Simulation summary

Q: What does DFT (r2SCAN) give for Ca₃Zn₂ in No. 71?
A: The mean atomic volume is 28.1 A^3/atom.

Task: estimate the DFT (r2SCAN) result for ScPt₂Ga in No. 139.
Answer: mean atomic volume 15.8 A^3/atom

Task: estimate the DFT (r2SCAN) result for Sc2Co17 in R-3m.
Answer: mean atomic volume 12.1 A^3/atom

Q: What does DFT (r2SCAN) give for K4InPu3O12 in I4/mmm?
A: The mean atomic volume is 15.0 A^3/atom.

Q: What does DFT (r2SCAN) give for ZrCr₂Al₅ in No. 139?
A: The mean atomic volume is 15.8 A^3/atom.

Task: estimate the DFT (r2SCAN) result for Pt₂O₃F₂ in No. 2.
Answer: mean atomic volume 11.3 A^3/atom

When NaYbP2O7 (P21/c) is measured, the volume is 13.67 Å³/atom (293 K, diffraction).
Q: What does DFT (r2SCAN) give for NaYbP₂O₇ in No. 14?
A: The mean atomic volume is 13.7 A^3/atom.

Q: What does DFT (r2SCAN) give for Sr₂Au₄Zn₃Bi in No. 115?
A: The mean atomic volume is 22.8 A^3/atom.